Calculated properties

With HSE06, we obtain for LuOCl (#59) a calculated least direct gap of 6.67 eV.
With PBE, we obtain for LiFeSi2O6 (C2/c) a density of 3.25 g/cm³, an energy above competing phases of 48 meV/atom and a cohesive energy of 5.73 eV/atom.
Calculations on RbBr (#194) with r²SCAN+rVV10 yield a volume of 40.0 Å³/atom. Experiment gives RbBr (Fm-3m) a volume of 40.65 Å³/atom (diffraction).
Calculations on TcOsInO6 (#113) with r²SCAN yield an energy above competing phases of 16 meV/atom.
With r²SCAN, we obtain for HgTl4Te3 (#140) a calculated band gap of 0.00 eV.
With r²SCAN+rVV10, we obtain for NbTaCl2F6 (#5) a volume of 16.7 Å³/atom.
Calculations on MoMnO4 (#216) with PBE yield an energy of formation of -1.87 eV/atom. As measured, MoMnO4 (C2/m) has a formation enthalpy of -284.8 kcal/mol (298 K, solution calorimetry).
With PBEsol, at 300 K with vibrations, we obtain for Be2Ba3Si2O9 (#5) a volume at 300 K with vibrations by PBEsol of 14.53 Å³ per atom.
Calculations on MnRbF4 (#15) (transition: Curie) with PBE+U linear response yield a Curie-Weiss temperature by linear response of 99 K and a magnon bandwidth by linear response of 26 meV. As measured, MnRbF4 (P21/c) has a Curie-Weiss temperature of -14 K (powder, magnetic susceptibility).
With r²SCAN+rVV10, we obtain for EuCsCl3 (#62) a shear modulus of 9 GPa and a Young's modulus of 24 GPa.
Calculations on Zn2MnPI3 (Pmm2) (transition: Curie) with r²SCAN fit to orders yield a mean-field Curie temperature by the fit to orders of 1383 K and a Curie-Weiss temperature by the fit to orders of -2624 K.
With r²SCAN+rVV10, we obtain for VTiI6 (#162) a largest atomic moment of 2.35 μB, a magnetisation of 0.00 T and a lead of parallel spins over the best other order of -45 meV per magnetic atom.